DFT results

[DFT-r2SCAN] Co₃Sc₂Ti [P2/m] (remark: doubtful): net spin moment = 0.2 Bohr magnetons per atom
[optB86b-vdW] FeSe [P6₃/mmc]: net spin moment = 1.1 Bohr magnetons per atom
[WC] L21 Fe₂MnSi, biaxially strained by -1.6% in the (110) plane: net spin moment = 0.8 Bohr magnetons per atom [expt.: unstrained Fe2MnSi (Fm-3m): saturation moment per atom 0.4625 μB (2 K, spontaneous magnetization)]
[vdW-DF2] Ti₃V [Fm3̄m] (remark: doubtful): net spin moment = 0.0 Bohr magnetons per atom
[PBEsol+SOC] Fe₃Pt₆Sc₂Zr [C2/m]: net spin moment = 0.6 Bohr magnetons per atom
[DFT-PBEsol] InMn₂Sn [P4/mmm] (remark: not the ground state): net spin moment = 1.5 Bohr magnetons per atom
[DFT-r2SCAN] MnO₃Sr₂ [Immm], +0.5% [010] uniaxial strain: net spin moment = 0.6 Bohr magnetons per atom
[DFT-HSE06] Cs₂F₅Mo [P4/mmm], +1.5% (001) biaxial strain, out-of-plane dimension fixed (remark: not the ground state): net spin moment = 0.4 Bohr magnetons per atom
[HISS] VSn2S5Se [P3m1], on the lattice of ZrSn2S5Se: net spin moment = 0.1 Bohr magnetons per atom
[PBEsol+SOC] CoCuPt [Imm2]: net spin moment = 0.7 Bohr magnetons per atom
[DFT-r2SCAN] AlMn₂Mo [Fm3̄m], -4.5% (001) biaxial strain, out-of-plane dimension fixed (remark: doubtful): net spin moment = 1.3 Bohr magnetons per atom
[DFT (LDA)] CrPd2Zn [Fmmm]: net spin moment = 0.0 Bohr magnetons per atom
[DFT-HSE06] AuV [P4/nmm], external pressure of 16 GPa: net spin moment = 0.5 Bohr magnetons per atom
[PBEsol+SOC] Cu₂NiPt [P4/mmm], same cell size and shape as Cu₂NiCo: net spin moment = 0.0 Bohr magnetons per atom
[DFT-r2SCAN] ScMnCo4 [F-43m]: net spin moment = 1.6 Bohr magnetons per atom
[DFT-r2SCAN] BrClF₂KTi [I4/mmm]: net spin moment = 0.2 Bohr magnetons per atom
[DFT-r2SCAN] B₂Co₂MnNi [Fmm2], strained +0.75% in shear between [001] and [100]: net spin moment = 1.1 Bohr magnetons per atom
[DFT-r2SCAN] ScTi [P-6m2], 3 + 3 superlattice: net spin moment = 0.3 Bohr magnetons per atom
[DFT-r2SCAN] FeNaO₃ [R3̄c], same cell size and shape as NaRuO₃: net spin moment = 0.0 Bohr magnetons per atom
[MVS] Cl₂V [C2/m], strained +4.5% in shear between [010] and [001]: net spin moment = 0.0 Bohr magnetons per atom
[r²SCAN+rVV10] Fe₂IrRuSi₄Sr₂ [C222]: net spin moment = 0.3 Bohr magnetons per atom
[AM05+U+SOC] Mn₂O₆Zr [P3̄1m], external pressure of 10 GPa (remark: not the ground state): net spin moment = 0.7 Bohr magnetons per atom
[DFT-r2SCAN] O [P4₂/mnm]: net spin moment = 1.0 Bohr magnetons per atom
[DFT-PBEsol] Fe₂NiPt₅ [I4/mmm]: net spin moment = 1.1 Bohr magnetons per atom
[WC] Ga₃InSb₅V [R3m]: net spin moment = 0.2 Bohr magnetons per atom
[optB88-vdW] CaGe₄Mn₄Sr [Cmmm]: net spin moment = 1.2 Bohr magnetons per atom
[MVS] ZnMnF6 [R-3]: net spin moment = 0.4 Bohr magnetons per atom [expt.: saturation moment per atom 0.359 μB (LiSbF6 type, 4.2 K, magnetization vs 1/H)]
[PBE0] Br₅Na₂Ni [I4mm]: net spin moment = 0.1 Bohr magnetons per atom
[DFT (LDA)] CaO₆RuSr₂ [I4/m]: net spin moment = 0.2 Bohr magnetons per atom
[PBEsol+SOC] Cr3Co4Ge2 [P-3m1]: net spin moment = 0.8 Bohr magnetons per atom
[DFT-r2SCAN] AgGdTe₂ [P4̄2₁m]: net spin moment = 0.0 Bohr magnetons per atom
[MGGAC] Er2BiN2 [I4/mmm], on the lattice of Er2BiO2: net spin moment = 1.5 Bohr magnetons per atom